Within GGA-PBEsol, Br3CsMn (P6_3/mmc) (remark: not the ground state) is found to have a volume per atom of 31.5 Å^3/atom. Measurements on Br3CsMn (P63/mmc) find a volume of 32.76 Å³/atom (diffraction).
NbAl2Co (Fmmm) was studied in r²SCAN, where its volume per atom equals 15.1 Å^3/atom.
Within SevenNet-l3i5 (machine-learned potential), AgAu4In (C2) is found to have a volume per atom of 18.8 Å^3/atom.
Within r²SCAN, Al2CuSc3 (P4/mmm) is found to have a volume per atom of 18.6 Å^3/atom.